Within r²SCAN+U shifted to the HSE06 gap, triclinic Ba7CrB6O18 (P-1) is found to have a long-wavelength refractive index of 1.85, an electronic dielectric constant of 3.44, a refractive index n (λ = 589 nm) of 2.03, a long-wavelength birefringence of 0.159, a birefringence at a wavelength of 589 nm of 0.618 and a direct absorption onset at α = 1 μm⁻¹ of 1.87 eV.
Within r²SCAN shifted to the HSE06 gap, hexagonal ReRb3F8 (P63mc) is found to have a long-wavelength refractive index of 1.52, an electronic dielectric constant of 2.31, a refractive index n (λ = 589 nm) of 1.53, a long-wavelength birefringence of 0.011, a birefringence at a wavelength of 589 nm of 0.012 and an Abbe coefficient of 68.
Within r²SCAN+rVV10 shifted to the HSE06 gap, C7H4O3Pb (P21/c) is found to have a long-wavelength refractive index of 1.92, an electronic dielectric constant of 3.70, a refractive index n (λ = 589 nm) of 1.99, a long-wavelength birefringence of 0.164, a birefringence at a wavelength of 589 nm of 0.190 and an Abbe coefficient of 18.
Cs2TiSe3 (C2/m) was studied in r²SCAN+rVV10 shifted to the HSE06 gap, where its long-wavelength refractive index equals 2.11, its electronic dielectric constant equals 4.45, its refractive index n (λ = 589 nm) equals 2.31, its long-wavelength birefringence equals 0.210, its birefringence at a wavelength of 589 nm equals 0.271 and its direct absorption onset at α = 1 μm⁻¹ equals 2.49 eV.
monoclinic C6H7N3O2 (P21/c) was studied in r²SCAN+rVV10 shifted to the HSE06 gap, where its long-wavelength refractive index equals 2.00, its electronic dielectric constant equals 4.00, its refractive index n (λ = 589 nm) equals 2.22, its long-wavelength birefringence equals 0.488, its birefringence at a wavelength of 589 nm equals 0.775 and its Abbe coefficient equals 4.0.
Within r²SCAN+rVV10 shifted to the HSE06 gap, wurtzite AlSb is found to have a long-wavelength refractive index of 3.14, an electronic dielectric constant of 9.86, a refractive index n (λ = 589 nm) of 3.64, a long-wavelength birefringence of 0.059, a birefringence at a wavelength of 589 nm of 0.094 and a direct absorption onset at α = 1 μm⁻¹ of 2.43 eV. In the lab, AlSb (F-43m) shows a refractive index of 3.3 (at 2000 nm, at 2 µm wavelength). In the lab, AlSb (cubic, F-43m) shows an electronic permittivity of 10.2.
Within r²SCAN+rVV10 shifted to the HSE06 gap, triclinic CuS2O6F2 (P-1) is found to have a long-wavelength refractive index of 1.56, an electronic dielectric constant of 2.44, a refractive index n (λ = 589 nm) of 1.57, a long-wavelength birefringence of 0.106, a birefringence at a wavelength of 589 nm of 0.117 and an Abbe coefficient of 56.
rhombohedral MnHfS3O12 (R3c) was studied in r²SCAN+U shifted to the HSE06 gap, where its long-wavelength refractive index equals 1.59, its electronic dielectric constant equals 2.54, its refractive index n (λ = 589 nm) equals 1.61, its long-wavelength birefringence equals 0.001, its birefringence at a wavelength of 589 nm equals 0.001 and its Abbe coefficient equals 55.